r²SCAN, quasi-harmonic to first order predicts that barium copper sulfur fluoride (BaCuSF) [P4/nmm] has a mean linear thermal expansion coefficient at room temperature from r2SCAN of 22.9 ppm/K, a thermodynamic Gruneisen parameter γth at room temperature from the r2SCAN meta-GGA of 2.19 and a (∂P/∂T)_V at room temperature (r2SCAN) of 4.47 MPa/K.
r²SCAN+rVV10, quasi-harmonic to first order predicts that rhombohedral Sb2Te3 [R-3m] has a mean linear thermal expansion coefficient at room temperature from r2SCAN of 15.1 ppm/K, a r2SCAN average linear TEC in the range 300–1000 K of 15.1 ppm/K, a thermodynamic Gruneisen parameter γth at room temperature from the r2SCAN meta-GGA of 1.03 and a (∂P/∂T)_V at room temperature (r2SCAN) of 1.27 MPa/K. Experiment gives it a Grüneisen parameter of 1.7 (polycrystal, 295 K, thermodynamic).
r²SCAN, quasi-harmonic to first order predicts that Th2Zn17-type Sm2Fe15Al2 [R-3m] has a mean linear thermal expansion coefficient at room temperature from r2SCAN of 11.6 ppm/K, a r2SCAN average linear TEC in the range 300–1000 K of 12.4 ppm/K, a thermodynamic Gruneisen parameter γth at room temperature from the r2SCAN meta-GGA of 1.50 and a (∂P/∂T)_V at room temperature (r2SCAN) of 4.11 MPa/K.
r²SCAN, quasi-harmonic to first order gives GdGaSn2 [P4/mmm] a mean linear thermal expansion coefficient at room temperature from r2SCAN of 18.2 ppm/K, a thermodynamic Gruneisen parameter γth at room temperature from the r2SCAN meta-GGA of 2.03 and a (∂P/∂T)_V at room temperature (r2SCAN) of 3.47 MPa/K.
r²SCAN, quasi-harmonic to first order predicts that ordered GaSb0.25As0.75 [P-43m] has a mean linear thermal expansion coefficient at room temperature from r2SCAN of 6.9 ppm/K, a r2SCAN average linear TEC in the range 300–1000 K of 7.4 ppm/K, a thermodynamic Gruneisen parameter γth at room temperature from the r2SCAN meta-GGA of 0.84 and a (∂P/∂T)_V at room temperature (r2SCAN) of 1.35 MPa/K.
r²SCAN, quasi-harmonic to first order predicts that hexagonal osmium monoboride has a mean linear thermal expansion coefficient at room temperature from r2SCAN of 4.5 ppm/K, a r2SCAN average linear TEC in the range 300–1000 K of 5.6 ppm/K, a thermodynamic Gruneisen parameter γth at room temperature from the r2SCAN meta-GGA of 1.65 and a (∂P/∂T)_V at room temperature (r2SCAN) of 4.90 MPa/K.
r²SCAN, quasi-harmonic to first order gives zinc cyanamide (ZnCN2) [I-42d] a mean linear thermal expansion coefficient at room temperature from r2SCAN of 1.0 ppm/K, a r2SCAN average linear TEC in the range 300–1000 K of 2.0 ppm/K, a thermodynamic Gruneisen parameter γth at room temperature from the r2SCAN meta-GGA of 0.08, a (∂P/∂T)_V at room temperature (r2SCAN) of 0.17 MPa/K, an axial thermal expansivity along a at room temperature from r²SCAN of 4.3 ppm/K and a linear thermal expansion coefficient along the b axis at room temperature (r2SCAN) of 4.3 ppm/K.
r²SCAN, quasi-harmonic to first order predicts that HfNi5 [F-43m] has a mean linear thermal expansion coefficient at room temperature from r2SCAN of 10.3 ppm/K, a r2SCAN average linear TEC in the range 300–1000 K of 10.9 ppm/K, a thermodynamic Gruneisen parameter γth at room temperature from the r2SCAN meta-GGA of 1.91 and a (∂P/∂T)_V at room temperature (r2SCAN) of 6.18 MPa/K.
r²SCAN, quasi-harmonic to first order gives half-Heusler CaAuBi a mean linear thermal expansion coefficient at room temperature from r2SCAN of 16.6 ppm/K, a r2SCAN average linear TEC in the range 300–1000 K of 17.0 ppm/K, a thermodynamic Gruneisen parameter γth at room temperature from the r2SCAN meta-GGA of 1.92 and a (∂P/∂T)_V at room temperature (r2SCAN) of 2.82 MPa/K.
r²SCAN, quasi-harmonic to first order gives LiNbO3-type zinc metastannate a mean linear thermal expansion coefficient at room temperature from r2SCAN of 7.3 ppm/K, a r2SCAN average linear TEC in the range 300–1000 K of 8.7 ppm/K, a thermodynamic Gruneisen parameter γth at room temperature from the r2SCAN meta-GGA of 1.45 and a (∂P/∂T)_V at room temperature (r2SCAN) of 4.13 MPa/K.
r²SCAN, quasi-harmonic to first order gives WOsBe [Ima2] a mean linear thermal expansion coefficient at room temperature from r2SCAN of 5.5 ppm/K, a r2SCAN average linear TEC in the range 300–1000 K of 6.2 ppm/K, a thermodynamic Gruneisen parameter γth at room temperature from the r2SCAN meta-GGA of 1.83, a (∂P/∂T)_V at room temperature (r2SCAN) of 5.12 MPa/K, an axial thermal expansivity along a at room temperature from r²SCAN of 5.5 ppm/K and a linear thermal expansion coefficient along the b axis at room temperature (r2SCAN) of 5.6 ppm/K.
r²SCAN, quasi-harmonic to first order gives cubic titanium monocarbide a mean linear thermal expansion coefficient at room temperature from r2SCAN of 5.9 ppm/K, a r2SCAN average linear TEC in the range 300–1000 K of 7.5 ppm/K, a thermodynamic Gruneisen parameter γth at room temperature from the r2SCAN meta-GGA of 1.62 and a (∂P/∂T)_V at room temperature (r2SCAN) of 4.53 MPa/K. In the lab, it shows a linear thermal expansion coefficient of 7.2 10⁻⁶/K (cubic, ceramic, approximate).
r²SCAN, quasi-harmonic to first order gives NdRhIn2 [Cmcm] a mean linear thermal expansion coefficient at room temperature from r2SCAN of 13.0 ppm/K, a r2SCAN average linear TEC in the range 300–1000 K of 13.3 ppm/K, a thermodynamic Gruneisen parameter γth at room temperature from the r2SCAN meta-GGA of 1.88, a (∂P/∂T)_V at room temperature (r2SCAN) of 3.41 MPa/K, an axial thermal expansivity along a at room temperature from r²SCAN of 6.7 ppm/K and a linear thermal expansion coefficient along the b axis at room temperature (r2SCAN) of 15.6 ppm/K.
r²SCAN, quasi-harmonic to first order predicts that chalcopyrite silver gallium telluride has a mean linear thermal expansion coefficient at room temperature from r2SCAN of 9.1 ppm/K, a r2SCAN average linear TEC in the range 300–1000 K of 9.4 ppm/K, a thermodynamic Gruneisen parameter γth at room temperature from the r2SCAN meta-GGA of 0.96 and a (∂P/∂T)_V at room temperature (r2SCAN) of 1.25 MPa/K. Measurements on it find a linear thermal expansion coefficient of 4.2 10⁻⁶/K.
r²SCAN, quasi-harmonic to first order predicts that Pt2Sc2O7 [Fd-3m] has a mean linear thermal expansion coefficient at room temperature from r2SCAN of 7.3 ppm/K, a r2SCAN average linear TEC in the range 300–1000 K of 8.8 ppm/K, a thermodynamic Gruneisen parameter γth at room temperature from the r2SCAN meta-GGA of 1.75 and a (∂P/∂T)_V at room temperature (r2SCAN) of 4.83 MPa/K.
r²SCAN, quasi-harmonic to first order predicts that B20 manganese monogermanide has a mean linear thermal expansion coefficient at room temperature from r2SCAN of 26.6 ppm/K, a thermodynamic Gruneisen parameter γth at room temperature from the r2SCAN meta-GGA of 2.07 and a (∂P/∂T)_V at room temperature (r2SCAN) of 5.67 MPa/K.